We ran GGA-PBEsol on LiPd2Si in Fm-3m and found that its lowest zone-center optical phonon frequency (negative if imaginary) is 146.1 cm^-1. When FrScTe2 in P63/mmc is calculated with HSE, the calculated smallest direct gap is 1.958 eV. We ran r²SCAN on Ta5Zr in Cmmm and found that its ρ is 14.68 g/cm^3, its avg. NN distance r_NN is 2.840 Å, its lattice parameter a is 4.748 Å, its b-axis length is 14.20 Å, its unit cell dimension c is 3.341 Å and its average distance from the Zr site to its 8 nearest neighbors is 2.950 Å. When In4AsPSb2 in I-4 (-1% uniaxial strain parallel to [001]) is calculated with r²SCAN (remark: without LO-TO splitting), the maximum zone-center phonon frequency (no LO-TO splitting) is 300 cm^-1. When Pb3Zn2SeTe4 in R3m is calculated with HISS+SOC, the calculated smallest direct gap is 1.319 eV. We ran PBEsol+SOC on Ba2RuZnO6 in Fm-3m (under uniaxial strain of +2% in the [111] direction, other dimensions fixed) (remark: not the ground state) and found that its net magnetization is 0.2 μB per atom. When half-Heusler YPdSb in F-43m (-3.6% biaxial strain parallel to (001), zero out-of-plane strain) is calculated with LDA, the E(ε) − E(0) is 49.42 meV per atom and the half-trace of the in-plane stress tensor (compression negative) is -10.71 GPa. When CsScO2 in P63/mmc is calculated with LDA, the average volume per atom is 15 A^3/atom. We ran GGA-PBEsol on HfPdAgZn in F-43m and found that its C44 is 46.16 GPa, its unscreened plasma energy averaged over polarisation directions is 4.828 eV, its ⟨ρλ⟩ (orientational average) is 11.12 10⁻¹⁶ Ω m² and its ν_H is 0.425. We ran r²SCAN on InAlN2 in P3m1 (+0.8% uniaxial strain parallel to [1-100]) and found that its lattice parameter a is 3.327 Å, its unit cell dimension c is 5.448 Å, its ρ is 5.430 g/cm^3, its avg. NN distance r_NN is 1.952 Å, its shortest Al–neighbor distance in the first coordination shell is 1.860 Å and its d_max from Al to its first coordination shell is 1.997 Å. We ran LDA on Ca5P8 in C2/m and found that its average volume per atom is 21 A^3/atom. When MgCd2Se3 in Cmc21 is calculated with HISS, the calculated smallest direct gap is 2.675 eV. We ran TASK on Cd2Zn2SeTe3 in R3m and found that its electron effective mass is 0.15 m₀. When LaTeSe2O in P4/nmm is calculated with HSE, the calculated E_gap is 0.0 eV. When HfW4S10 in C2/m is calculated with r²SCAN+rVV10 (remark: without LO-TO splitting), the maximum zone-center phonon frequency (no LO-TO splitting) is 435 cm^-1. We ran r²SCAN+rVV10 on Ag2CuIn in I4/mmm (remark: doubtful) and found that its mean Fermi velocity ⟨v_F⟩ is 12.30 10⁵ m/s. We ran LDA on NiCoO2 in R-3m (remark: without LO-TO splitting) and found that its maximum zone-center phonon frequency (no LO-TO splitting) is 740 cm^-1. We ran GGA-PBEsol on hexagonal hafnium diboride and found that its near-Fermi-level density of states (DOS, window half-width ≈ 0.4 eV) is 0.101 states/eV per atom, its unscreened plasma energy averaged over polarisation directions is 4.729 eV, its free-carrier plasma energy in the ab plane is 4.797 eV, its free-carrier plasma energy in the c direction is 4.588 eV, its ⟨ρλ⟩ (orientational average) is 21.62 10⁻¹⁶ Ω m² and its resistivity–mean free path product in the basal plane is 20.94 10⁻¹⁶ Ω m². When Cd2OS in P3m1 (at p = 0.5 GPa) is calculated with GGA-PBEsol, the average volume per atom is 20 A^3/atom. When LaAlGe in P-6m2 is calculated with HISS, the calculated E_gap is 0.0 eV. In the lab, LaAlGe (I41md) shows a band gap of 0 eV (a metal, no gap). When FeBiO4 in Cmmm is calculated with r²SCAN+rVV10, the near-Fermi-level density of states (DOS, window half-width ≈ 0.4 eV) is 0.128 states/eV per atom, the spin polarization near the Fermi level is 66.38 % and the highest spin magnetic moment among all atomic sites is 4.043 μ_B. We ran TM on Cu2Al3 in P-3m1 (-1% uniaxial strain parallel to [11-20]) and found that its average volume per atom is 14 A^3/atom. When yttrium sesquisulfide (Y2S3) in R-3 is calculated with r²SCAN, the low-frequency dielectric constant is 14. When NbAu4 in I4/m is calculated with HSE, the incompressibility is 175 GPa. When Sn2TiSe4Te2 in C2/m (at p = 3 GPa) is calculated with HSE06+D3(BJ), the calculated E_gap is 0.0 eV. We ran r²SCAN on chalcostibite CuSbS2 in Pnma (-1% biaxial strain in the (001) plane) (remark: without LO-TO splitting) and found that its maximum zone-center phonon frequency (no LO-TO splitting) is 346 cm^-1. As measured, CuSbS2 (chalcostibite, Pnma) has a highest zone-centre phonon of 335 cm⁻¹ (film, Raman). When Rb2HgBr3Cl in Cm is calculated with r²SCAN, the electron effective mass is 0.40 m₀. We ran HSE06+D3(BJ) on Nb3MoS8 in R3m (-3% (0001) biaxial strain) and found that its near-Fermi-level density of states (DOS, window half-width ≈ 0.4 eV) is 0.430 states/eV per atom, its E(ε) − E(0) is 30.30 meV per atom and its half-trace of the in-plane stress tensor (compression negative) is -9.651 GPa. We ran GGA-PBEsol on NaCaP in P-62m and found that its electron effective mass is 0.26 m₀. When Hg4ZnS4Te in Imm2 is calculated with r²SCAN, the ρ is 7.096 g/cm^3, the avg. NN distance r_NN is 2.540 Å, the lattice parameter a is 4.194 Å, the b-axis length is 4.200 Å, the unit cell dimension c is 29.86 Å and the average distance from the Hg site to its 4 nearest neighbors is 2.628 Å. We ran HSE on Mg3Ir2RhAl3 in P-62m and found that its calculated E_gap is 0.0 eV. We ran HSE on IrNiCu in P3m1 and found that its near-Fermi-level density of states (DOS, window half-width ≈ 0.2 eV) is 0.363 states/eV per atom, its spin polarization near the Fermi level is -13.81 % and its highest spin magnetic moment among all atomic sites is 1.200 μ_B.